PET-MAD-S 1.6+D3(BJ) (machine-learned potential) predicts that K3NaCu4S4 (C2/m, no. 12) has a G_H of 29.75 GPa, a Young's modulus (Voigt–Reuss–Hill average) of 73.71 GPa, a highest phonon frequency at q = 0 for the cell used in the calculation of 339.8 cm⁻¹, an enthalpy of mixing ΔH_mix from the P63/mmc end members KCuS and NaCuS of 14.16 meV/atom, a Poisson's ratio (Voigt–Reuss–Hill average) of 0.239 and an aggregate compressional wave velocity V_P of 4.909 km/s.

r²SCAN-L predicts that a substitutional Ga impurity at the Ge site (GaGe) (site 2 of 2) in ordered Sn0.25Ge0.125Si0.625 (P3m1, no. 156) (1 in 6) (remark: doubtful: it includes the strain energy of another functional's geometry) has a ΔE_sub of 0.08 eV.

r²SCAN+rVV10 gives a HfNi2Te3(001) slab (C2/m, no. 12) (21.3 Å film) a N(E) within ~0.2 eV of E_F of 0.788 states/eV per atom.

OFR2 predicts that Cs substituting for Ba in Ba2LaRuO6 (P-1) (1 in 6) (remark: not the ground state) has a total spin magnetic moment of the cell of 8 μB and a largest local spin magnetic moment μ_spin of 1.796 μB.

DFT (PBEsol) gives a Co5Pd(110) slab (P4/mmm, no. 123) (7.2 Å film) a total magnetic moment per atom of 1.50 μB/atom.

hybrid DFT (HSE06) predicts that Mn2Fe2PtNi (Amm2, no. 38) has a theoretical E_g of 0.00 eV.

TASK predicts that Sc2VPt9 (P4/mmm) (remark: doubtful) has a largest local spin magnetic moment μ_spin of 1.795 μB.

SevenNet-0 (machine-learned potential) gives a substitutional Pb impurity at the Ti site (PbTi) (next to 3 C) in Ti4Ga2CN (P-3m1, no. 164) (1 in 16) a ΔE_sub of 4.29 eV.

HISS predicts that the neutral H interstitial (H_i) in Ti2Ir9Ni (P4/mmm, no. 123) (48-atom cell) has a N(E) within ~0.4 eV of E_F of 0.528 states/eV per atom.

mBEEF predicts that SrNi3Si2 (P6_3/mmc, no. 194) has a N(E) within ~0.4 eV of E_F of 0.440 states/eV per atom.

hybrid DFT (HSE06) gives NdPtIn (P-62m, no. 189) a N(E) within ~0.2 eV of E_F of 0.524 states/eV per atom, a spin polarization P close to the Fermi level of -13.86 % and a largest local spin magnetic moment μ_spin of 3.102 μB.

DFT (r2SCAN) predicts that Mg2Cd2HgTe5 (Imm2, no. 44) has an average electron effective mass of 0.13 m0.

DFT (PBEsol) predicts that a neutral Ti-on-W antisite in Ti3WAl2 (P4/mmm) (24-atom cell, from the pure elements) has a formation enthalpy of 0.29 eV.

HSE12s predicts that the (110) surface of TaNb3Ru4 (P4/mmm) (8.6 Å film) has a N(E) within ~0.2 eV of E_F of 0.693 states/eV per atom.

TM predicts that Hf4ZrCu (P4/mmm) has a N(E) within ~0.2 eV of E_F of 1.052 states/eV per atom.

BLYP predicts that SrPdP (P213) has a N(E) within ~0.4 eV of E_F of 0.395 states/eV per atom.

PET-OMat-S (machine-learned potential) gives a Rh4Pt(110) slab (I4/m, no. 87) (8.5 Å film) a surface energy γ of 2.42 J m-2.

rVV10 gives LiH4AsCO3 (P2_1/c, no. 14) a volume per atom of 10.6 Å3/atom.

PET-OMat-S (machine-learned potential) gives a HgTl(110) slab (Pm-3m, no. 221) (10.6 Å film) a surface energy γ of 0.15 J m-2.

OFR2 gives TiTaW (P3m1, no. 156) a N(E) within ~0.2 eV of E_F of 1.090 states/eV per atom and a mean carrier speed at the Fermi energy of 3.297 10⁵ m/s.

DFT (PBEsol) gives a Co2Ni7(11-20) slab (P-31m, no. 162) (8.5 Å film) a total magnetic moment per atom of 0.90 μB/atom.

PET-OMAD-S (machine-learned potential) predicts that Y4Au4SiGe3 (Cm, no. 8) has a bulk modulus K of 99 GPa.

DFT (r2SCAN) gives neutral Al on the Ni site (AlNi) in FeCoNiAl (F-43m, no. 216) (32-atom cell) an average outward displacement of the defect's nearest neighbors of 0.053 Å and a maximum atomic displacement in the host lattice of 0.088 Å.

hybrid DFT (HSE06) predicts that laurionite-type SrHOI has a unit cell dimension a of 7.760 Å, a cell parameter along the b axis of 4.252 Å, a cell length c of 10.97 Å, a volumetric mass density of 4.248 g/cc, a mean nearest-neighbour (NN) spacing of 1.860 Å and a smallest interatomic separation of 0.962 Å. In the lab, it shows a = 7.729 Å (synchrotron X-ray powder diffraction, on the paper's own axes).